Calculated properties

Compound  Space group  System  Theory  Remark  Result  expt.
WMoN2  P3m1  neutral missing molybdenum atom (site 1 of 2), 32-atom cell  PBEsol  -  density of states within about 0.4 eV of the Fermi energy 0.346 states/eV per atom  -
NiMoP2  P6_3/mmc  neutral missing phosphorus atom, 32-atom cell  LDA  -  density of states within about 0.4 eV of the Fermi energy 0.407 states/eV per atom  -
WMoAl10  P312  Pb substituting for Al (site 3 of 5), 1 in 30  LAK  -  density of states within about 0.4 eV of the Fermi energy 0.194 states/eV per atom  -
cobalt metal  Fm-3m  -  PBEsol  -  density of states within about 0.4 eV of the Fermi energy 1.064 states/eV per atom; spin polarization ratio near the Fermi energy -69.08 %; maximum site-projected spin moment 1.731 μB  Co (cubic close-packed (fcc), nanocrystalline, Fm-3m): ordered moment 1.8 μB (film, 21.6 nm, for Co, 300 K, SQUID magnetometry)
Li3In  Fm-3m  Mn substituting for Li (next to 8 Li), 1 in 24  vdW-DF-cx  -  density of states within about 0.4 eV of the Fermi energy 0.395 states/eV per atom; spin polarization ratio near the Fermi energy -5.68 %; net spin magnetic moment per cell 3.345 μB; maximum site-projected spin moment 3.929 μB  -
W3MoSi8  Immm  -  vdW-DF-cx  -  density of states within about 0.4 eV of the Fermi energy 0.126 states/eV per atom  -
Th3Al2  P4/mbm  neutral nitrogen at an interstitial site, 30-atom cell  r²SCAN  -  density of states within about 0.4 eV of the Fermi energy 0.943 states/eV per atom  -
NbW2MoSe8  Pmm2  -  r²SCAN  -  density of states within about 0.4 eV of the Fermi energy 0.244 states/eV per atom  -
Pt4GeSi3  Pm  -  r²SCAN  -  density of states within about 0.4 eV of the Fermi energy 0.238 states/eV per atom  -
ZrTiSi2  Pmn2_1  -  r²SCAN  -  density of states within about 0.4 eV of the Fermi energy 0.328 states/eV per atom  -
Hf3VSi4Ge4  C222  -  PBEsol  -  density of states within about 0.4 eV of the Fermi energy 0.305 states/eV per atom; energy of mixing ΔE_mix (reference states: VSiGe and HfSiGe, both in space group F222) 22.34 meV/atom  -
CSi3  R3m  -  LDA  doubtful  density of states within about 0.4 eV of the Fermi energy 0.205 states/eV per atom  -
Y4Al2SnPbSi4  P-1  -  PBEsol  -  density of states within about 0.4 eV of the Fermi energy 0.419 states/eV per atom; energy of mixing ΔE_mix (reference states: Y2AlSnSi2 and Y2AlPbSi2, both in space group C2/m) 2.020 meV/atom  -
Os  P63/mmc  -  PBE+rVV10L  -  density of states within about 0.4 eV of the Fermi energy 0.606 states/eV per atom  -
Zr6CN5  Cmmm  oxygen substitutional on nitrogen (site 3 of 3), 10% O  r²SCAN  -  density of states within about 0.4 eV of the Fermi energy 0.312 states/eV per atom  -
Cd2SSe  P4/mmm  neutral Cd vacancy (next to 2 S and 4 Se), 32-atom cell  r²SCAN  doubtful  density of states within about 0.4 eV of the Fermi energy 0.307 states/eV per atom  -
IrAl2  P4/mmm  tin substitutional on aluminum, 1 in 16  rev-vdW-DF2  -  density of states within about 0.4 eV of the Fermi energy 0.328 states/eV per atom  -
Si2CGe  R3m  Sb substituting for Si (next to 4 C), 1 in 16  PBE  -  density of states within about 0.4 eV of the Fermi energy 0.175 states/eV per atom  -
Li6CdTl5  P3m1  zinc substitutional on thallium (site 5 of 5), 1 in 15  PBEsol  -  density of states within about 0.4 eV of the Fermi energy 0.322 states/eV per atom  -
RuCoNi2Si8  Cmmm  -  PBE  -  density of states within about 0.4 eV of the Fermi energy 0.275 states/eV per atom  -
NbWCr2N2  P4/nmm  -  PBE  -  density of states within about 0.4 eV of the Fermi energy 0.445 states/eV per atom; Hill shear modulus 134.4 GPa; E_VRH 350.9 GPa; C11 549.3 GPa; C12 265.4 GPa; C13 146.5 GPa  -
NbSiC2  P3m1  tungsten substitutional on niobium (site 1 of 2), 1 in 8  PBEsol  -  density of states within about 0.4 eV of the Fermi energy 0.342 states/eV per atom  -
PtNiSi2  Pm  neutral Pt vacancy (site 3 of 3), 24-atom cell  r²SCAN  -  density of states within about 0.4 eV of the Fermi energy 0.292 states/eV per atom  -
Hf3As2S3  P-62m  -  optB88-vdW  -  density of states within about 0.4 eV of the Fermi energy 0.181 states/eV per atom  -
CoNiSi4  P4/mmm  arsenic substitutional on silicon, under -1% of biaxial strain in the (001) plane, 25% As  PBE  -  density of states within about 0.4 eV of the Fermi energy 0.312 states/eV per atom  -
SrPdZnSi2  I-4m2  copper substitutional on zinc, 1 in 5  PBE  -  density of states within about 0.4 eV of the Fermi energy 0.348 states/eV per atom  -
Ti  P6/mmm  neutral H interstitial, 36-atom cell  LDA  -  density of states within about 0.4 eV of the Fermi energy 1.117 states/eV per atom  -
Bi4TeSe  P-3m1  bromine substitutional on tellurium, 16.7% Br  r²SCAN  doubtful  density of states within about 0.4 eV of the Fermi energy 0.398 states/eV per atom  -
VNbSe4  P-6m2  -  PBE  -  density of states within about 0.4 eV of the Fermi energy 0.575 states/eV per atom; spin polarization ratio near the Fermi energy -12.75 %; maximum site-projected spin moment 1.101 μB  -
gamma-molybdenum monocarbide  -  iron substitutional on molybdenum, 25% Fe  PBE  -  density of states within about 0.4 eV of the Fermi energy 0.295 states/eV per atom  -
MoRu5  P-6m2  cobalt substitutional on ruthenium (site 3 of 3), 5% Co  PBE  -  density of states within about 0.4 eV of the Fermi energy 0.918 states/eV per atom  -
Ti5CoIn2N2  I4/mmm  zirconium substitutional on titanium (site 2 of 2), 5% Zr  r²SCAN  not the ground state  density of states within about 0.4 eV of the Fermi energy 0.707 states/eV per atom; spin polarization ratio near the Fermi energy -14.95 %; net spin magnetic moment per cell 10.6 μB; maximum site-projected spin moment 1.359 μB  -